formula  space group  case  functional  result  observed
SnHgPb$_{2}$Te$_{4}$  P4mm, no. 99  -  DFT-r2SCAN  wavenumber of the lowest-lying optical phonon at the Brillouin zone centre (negative if imaginary) -30.62 1/cm  -
V$_{2}$TiTa$_{2}$N$_{5}$  P3m1, no. 156  -  DFT-PBEsol  wavenumber of the lowest-lying optical phonon at the Brillouin zone centre (negative if imaginary) 90.15 1/cm; ab-plane electron-phonon resistivity at 300 K 22.22 μΩ-cm; phonon-limited electrical resistivity ρ$_{c}$ at 300 K 277.8 μΩ-cm; electron-phonon coupling constant λ 0.253; electron mean free path at 300 K 12.86 nm  -
GaPV$_{2}$O$_{8}$  C2/m, no. 12  in the unit cell of AlGaV$_{2}$O$_{8}$  DFT-PBEsol  wavenumber of the lowest-lying optical phonon at the Brillouin zone centre (negative if imaginary) 136.5 1/cm  -
Y3Al4Ge2  P-62m  -  DFT-PBEsol  wavenumber of the lowest-lying optical phonon at the Brillouin zone centre (negative if imaginary) 114.2 1/cm; ab-plane electron-phonon resistivity at 300 K 120.3 μΩ-cm; phonon-limited electrical resistivity ρ$_{c}$ at 300 K 53.60 μΩ-cm; electron-phonon coupling constant λ 0.430; electron mean free path at 300 K 4.048 nm  -
CdPb$_{2}$S$_{3}$  Immm, no. 71  +4.5% (001) biaxial strain, out-of-plane dimension fixed  DFT-HSE06  wavenumber of the lowest-lying optical phonon at the Brillouin zone centre (negative if imaginary) -97.40 1/cm  -
Y$_{2}$La$_{3}$Mg  P4/mmm, no. 123  -  SevenNet-0 (machine-learned potential)  wavenumber of the lowest-lying optical phonon at the Brillouin zone centre (negative if imaginary) 25.13 1/cm  -
B4 ZnO  -  -  DFT-r2SCAN  wavenumber of the lowest-lying optical phonon at the Brillouin zone centre (negative if imaginary) 92.03 1/cm; direction-averaged lattice contribution to the thermal conductivity at 300 K 48.70 W/m-K; κ$_{L}$ perpendicular to c at 300 K 46.15 W/m-K; orientation-averaged phonon thermal conductivity at 300 K for isotopically pure material 54.04 W/m-K  thermal conductivity 60 W/(m K) (300 K), thermal conductivity 42 W/(m K) (in the basal plane, 295 K, time-domain thermoreflectance)
Tl$_{2}$SCl$_{6}$  Immm, no. 71  in the unit cell of K$_{2}$SCl$_{6}$  DFT-HSE06  wavenumber of the lowest-lying optical phonon at the Brillouin zone centre (negative if imaginary) 27.24 1/cm  -
CaO$_{2}$  C2/c, no. 15  uniaxially strained by +1% along [010]  DFT-r2SCAN  wavenumber of the lowest-lying optical phonon at the Brillouin zone centre (negative if imaginary) 169.7 1/cm; average high-frequency dielectric constant 3.198; directionally averaged long-wavelength refractive index 1.788  unstrained CaO2 (tetragonal, I4/mmm): refractive index 1.895 (at 589 nm)
ordered NaIn$_{0.5}$Ga$_{0.5}$Te$_{2}$  I$\bar{4}$2m, no. 121  -  DFT (LDA)  wavenumber of the lowest-lying optical phonon at the Brillouin zone centre (negative if imaginary) 33.27 1/cm  -
InS  Pnnm, no. 58  biaxial ε$_{∥}$ = -1%, (100) plane  DFT-PBEsol  wavenumber of the lowest-lying optical phonon at the Brillouin zone centre (negative if imaginary) 39.65 1/cm; average high-frequency dielectric constant 10.22; directionally averaged long-wavelength refractive index 3.197  -
Al$_{2}$CuCo  P4/mmm, no. 123  -  PET-OMat-S (machine-learned potential)  wavenumber of the lowest-lying optical phonon at the Brillouin zone centre (negative if imaginary) 100.9 1/cm  -
RuPbTeO$_{6}$  P312, no. 149  at 5 gigapascals  MACE-MPA-0 (machine-learned potential)  wavenumber of the lowest-lying optical phonon at the Brillouin zone centre (negative if imaginary) 83.68 1/cm  -
PtLi$_{2}$H$_{6}$  Fm$\bar{3}$m, no. 225  biaxial ε$_{∥}$ = +3.6%, (001) plane  DFT (LDA)  wavenumber of the lowest-lying optical phonon at the Brillouin zone centre (negative if imaginary) 151.5 1/cm; average high-frequency dielectric constant 4.525; directionally averaged long-wavelength refractive index 2.127; refractive index difference n$_{e}$ − n$_{o}$ 0.002  -
Ga$_{2}$InP$_{3}$  Cmc2$_{1}$, no. 36  -  DFT-PBEsol  wavenumber of the lowest-lying optical phonon at the Brillouin zone centre (negative if imaginary) 51.21 1/cm  -
YScAg4  Cmmm  -  PET-OMat-S (machine-learned potential)  wavenumber of the lowest-lying optical phonon at the Brillouin zone centre (negative if imaginary) 26.63 1/cm  -